Simulation summary

rutile GeO2 (P42/mnm) by PBE+D3 -> formation energy -1.69 eV per atom; vs lab value: formation enthalpy -580.1 kJ/mol (298.15 K)
zinc metasilicate (R32) by PBE+D3 -> calculated band gap 3.22 eV